First-principles data

| crystal | symmetry | system | experimental value | theory | volume [Å³/atom] |
|---|---|---|---|---|---|
| GaScAlN3 | P3m1, trigonal | - | - | PET-OMat-S (machine-learned potential) | 9.9 |
| GdLa2Cd2As6 | C2/m | - | - | PBE+U | 24.5 |
| Ti2Zr | P6/mmm, hexagonal | biaxially strained by +0.5% in the (0001) plane | - | DFT-PBEsol | 18.7 |
| FeAl2O4 | Fd-3m | +2.25% biaxial strain in the (001) plane | unstrained FeAl2O4 (Fd-3m): volume 9.69 Å³/atom (diffraction) | PET-OMat-S (machine-learned potential) | 10.1 |